First-principles data

* magnesite (magnesium carbonate), +0.75% biaxial strain in the (0001) plane: PBEsol CBM effective mass 1.17 m_e
* Br6 Cd1 Cs1 Sc1 (space group #149): r²SCAN mean atomic volume 39.2 Å³/atom
* Al4 As4 Ga2 N1 P1 (space group #8), +1.5% shear strain between [001] and [010]: PBEsol minimum optical phonon frequency ω_min at the Γ point (imaginary modes negative) 73.21 1/cm
* AlBP2 (space group Pmn21), +2.4% uniaxial strain along [001], other dimensions held: evGW0@r2SCAN calculated direct band gap 1.636 eV
* Nb2 Ti1 (space group #65): HSE06 minimum optical phonon frequency ω_min at the Γ point (imaginary modes negative) 92.50 1/cm
* As2 Eu1 Mg2 (space group #164): r²SCAN minimum optical phonon frequency ω_min at the Γ point (imaginary modes negative) 98.00 1/cm
* Al1 Rh3 (space group #221): vdW-DF2 mean atomic volume 15.3 Å³/atom
* Ca2PtAuP2 (space group P-6m2), +4.5% biaxial strain in the (001) plane: LDA DOS within ~0.2 eV of E_F 0.262 states/eV per atom
* Ir1 Pt1 Rh2 (space group #119): SevenNet-0 (machine-learned potential) Voigt–Reuss–Hill shear modulus 62.33 GPa, polycrystalline Young's modulus (Hill) 173.0 GPa, c11 299.0 GPa, c12 238.4 GPa, c13 233.8 GPa, c33 305.6 GPa
* KScS2 (space group R-3m): HSE06 mean atomic volume 23.1 Å³/atom [experiment: volume 22.76 Å³/atom (292 K, diffraction)]
* Tl2ZrBr6 (space group C2/m): GLLB-SC (remark: doubtful) CBM effective mass 1.77 m_e
* ordered Mg0.25Zn0.75Te (space group #215): r²SCAN calculated density 5.087 g/cm^3, mean NN distance 2.674 Å, lattice constant a 6.202 Å, average distance from Zn to its 4 nearest neighbors 2.662 Å, average distance from Mg to its 4 nearest neighbors 2.760 Å
* Li2CdSnSeSTe2 (space group Cm): AM05 (remark: doubtful) CBM effective mass 0.26 m_e
* YNbO4 (yttrium orthoniobate) (space group #13), +1.2% uniaxial strain along [100]: HSE06 (remark: without LO-TO splitting) ω_max(Γ) 820 1/cm [experiment: unstrained YNbO4 (M fergusonite (monoclinic), C2/c): highest zone-centre phonon 832 cm⁻¹ (Raman-active modes only, Raman spectroscopy)]
* Cd7 Se6 Te1 (space group #160): Stillinger-Weber (force field) B_0 51 GPa
* Au4SnIn (space group Cmmm): PBEsol minimum optical phonon frequency ω_min at the Γ point (imaginary modes negative) 29.60 1/cm, λ_ep 0.590, electron mean free path λ (300 K) 8.604 nm
* Cl2 F4 Pt1 Rb2 (space group #139): DD-RSH-CAM calculated bandgap 6.02 eV
* Be4 O3 Te1 (space group #215): PET-OMat-S (machine-learned potential) maximum phonon frequency at Γ (simulation cell) 775.2 1/cm
* Cd1 Pb1 S1 Se1 (space group #156): r²SCAN CBM effective mass 0.78 m_e
* C1 Sc3 (space group #167): SevenNet-0 (machine-learned potential) minimum optical phonon frequency ω_min at the Γ point (imaginary modes negative) 107.0 1/cm
* Cl6 Li1 Rb2 Sb1 (space group #225): MACE-MPA-0 (machine-learned potential) heat of formation -1.64 eV per atom
* Sb2 Te1 Y3 (space group #164): PBEsol c33 95.36 GPa, c44 57.16 GPa, isotropically averaged Drude plasma energy 3.847 eV, bare in-plane plasma frequency ω_p,ab 3.976 eV, ω_p ∥ c 3.574 eV, direction-averaged resistivity scaling figure of merit (ρ_0λ) 24.89 10⁻¹⁶ Ω m²
* ordered BeSe0.75S0.25 (space group #38): r²SCAN mean atomic volume 17.2 Å³/atom
* ordered AlAs0.5Sb0.5 (space group #115), -2.4% biaxial strain in the (001) plane: r²SCAN lattice constant a 4.091 Å, c lattice constant 6.067 Å, calculated density 4.098 g/cm^3, mean NN distance 2.514 Å, shortest Sb nearest-neighbour distance 2.618 Å, first-shell Sb bond distance (max.) 2.618 Å